Simulation summary

Calculations on ZnAl₂SnN₄ [Pm, no. 6] ((001) biaxial strain, ε = +1%) with DFT (PBEsol) yield a total energy per atom referenced to zero strain of 2.227 meV atom⁻¹ and a direction-averaged in-plane stress σ_ip (positive for tension) of 3.331 GPa. With r2SCAN meta-GGA, we obtain for Pb₃CdSeTe₃ [Cm, no. 8] (at 4 gigapascals) a mean atomic volume of 30 A^3/atom. With r2SCAN meta-GGA, we obtain for wurtzite-stannite copper zinc germanium sulfide (uniaxially strained by +0.8% along [010]) a directionally averaged hole effective mass (harmonic mean) of 0.528 m_0, a total energy per atom referenced to zero strain of 0.270 meV atom⁻¹ and a tension-positive uniaxial stress of 0.821 GPa. Calculations on perovskite bismuth indate [Pna2₁, no. 33] with PET-MAD-S 1.6 (machine-learned potential) yield a mean atomic volume of 14 A^3/atom. As measured, it has a volume of 13.99 Å³/atom (diffraction). Calculations on Ba₂Sr₄N₃H₃ [C2/m, no. 12] ((010) in-plane biaxial strain of +1.5%, no out-of-plane cell relaxation) with HSE06 hybrid DFT yield a calculated E_gap of 2.6 eV. With DFT (PBEsol), we obtain for CoGaGe [P4/nmm] (-1.2% biaxial strain in the (001) plane) an a-axis length of 3.873 Å, a lattice parameter c of 5.492 Å, a crystallographic density D_x of 8.115 g/cm^3, a mean nearest-neighbor separation of 2.443 Å, a minimum distance from Ge to its nearest neighbors of 2.427 Å and a maximum first-shell Ge–neighbour separation r_max of 3.016 Å. Calculations on Al₂W₂O₇ [C2/m, no. 12] with SCAN (remark: doubtful: it includes the strain energy of another functional's geometry) yield a heat of formation of -2.2 eV/atom. Calculations on TaNbO4 [Pmn21] (at 20 GPa) with MACE-MPA-0 (machine-learned potential) yield a mean atomic volume of 11 A^3/atom. With DFT-LDA, we obtain for HfZrVS₆ [Cm, no. 8] (ferromagnetic (110) planes stacked antiferromagnetically) a density of electronic states g(E) within roughly 0.4 eV on either side of the Fermi level of 0.501 states/eV per atom and a highest spin magnetic moment among all atomic sites of 0.771 Bohr magnetons. With r2SCAN+D3(BJ), we obtain for C4H16Cl6N2Pt [Immm] (-2.4% uniaxial strain along [100]) an a-axis length of 6.786 Å, a unit-cell edge length b of 9.954 Å, a lattice parameter c of 11.26 Å, a crystallographic density D_x of 2.183 g/cm^3, a mean nearest-neighbor separation of 1.374 Å and a minimum distance from Pt to its nearest neighbors of 2.331 Å. With AM05, we obtain for Ru₄RhNi [P3m1, no. 156] (remark: doubtful: it includes the strain energy of another functional's geometry) a heat of formation of 0.1 eV/atom. Calculations on Mn₅Ga₂Al [I4/mmm, no. 139] with MACE-MPA-0 (machine-learned potential) (remark: not the ground state) yield a frequency of the lowest Γ-point optical mode (negative values denote imaginary frequencies) of 115.7 cm^-1.